{"formula": "BaSr2WO6", "sg": "C2/m", "xc": "PBEsol", "relative permittivity ε_r (electronic contribution, averaged over directions)": 4.412, "directionally averaged long-wavelength refractive index": 2.100}
{"formula": "BaSr3O4", "sg": "Pm-3m", "case": "+2% biaxial strain in the (001) plane", "xc": "HISS", "theoretical min. direct gap [eV]": 4.409, "E_strain [meV per atom]": 7.937, "mean in-plane stress (negative in compression) [GPa]": 3.349}
{"formula": "CaIn2PbCl6", "sg": "R3", "xc": "vdW-DF", "directionally averaged hole effective mass (harmonic mean) [mₑ]": 3.836}
{"formula": "Cu2ZnSiS4", "sg": "Pmn2_1", "case": "-0.75% biaxial strain in the (001) plane", "xc": "PBEsol", "wavenumber of the lowest-lying optical phonon at the Brillouin zone centre (negative if imaginary) [cm⁻¹]": 63.05, "relative permittivity ε_r (electronic contribution, averaged over directions)": 7.712, "directionally averaged long-wavelength refractive index": 2.777}
{"formula": "W2ZnSi3", "sg": "P4mm", "xc": "SCAN", "atomic volume [Å³/atom]": 14}
{"formula": "Cs2TeI6", "sg": "Fm-3m", "xc": "r²SCAN50", "atomic volume [Å³/atom]": 45}
{"formula": "ZrMoSe3Te", "sg": "P3m1", "case": "at 1 GPa", "xc": "r²SCAN+rVV10", "remark": "without LO-TO splitting", "highest Γ-point phonon frequency [cm⁻¹]": 330}
{"formula": "La6CoO12", "sg": "R-3", "xc": "PBEsol+SOC", "magnetic moment per atom [μB/atom]": 0.2}
{"formula": "Sc2RuFe", "sg": "P4/mmm", "xc": "HSE06", "remark": "doubtful", "G_H [GPa]": 63.37, "Young's modulus (Voigt–Reuss–Hill average) [GPa]": 159.9, "second-order elastic constant C11 [GPa]": 214.3, "second-order elastic constant C12 [GPa]": 76.08, "second-order elastic constant C13 [GPa]": 63.74, "second-order elastic constant C33 [GPa]": 178.3}
{"formula": "Ag2InAlO2Se2", "sg": "P1", "xc": "HSE06", "wavenumber of the lowest-lying optical phonon at the Brillouin zone centre (negative if imaginary) [cm⁻¹]": 35.83}
{"formula": "HgBe3S2Se2", "sg": "Pmm2", "case": "-1.6% biaxial strain in the (001) plane", "xc": "HISS", "theoretical energy band gap [eV]": 2.6}
{"formula": "TiCu3", "sg": "Pm-3m", "xc": "optB88-vdW", "atomic volume [Å³/atom]": 13}
{"formula": "2H-NbSe2", "xc": "r²SCAN+D3(BJ)", "atomic volume [Å³/atom]": 22, "experiment": "volume 21.44 Å³/atom (diffraction)"}
{"formula": "Ti6InSb2", "sg": "P-62m", "xc": "vdW-DF-C09", "density of states within about 0.2 eV of the Fermi energy [states/eV per atom]": 0.575}
{"formula": "MgCuZnCdSe4", "sg": "I-4", "case": "at 2 GPa", "xc": "optB86b-vdW", "theoretical energy band gap [eV]": 0.0}
{"formula": "BaMgGa3", "sg": "I-4m2", "xc": "PBEsol", "atomic volume [Å³/atom]": 23}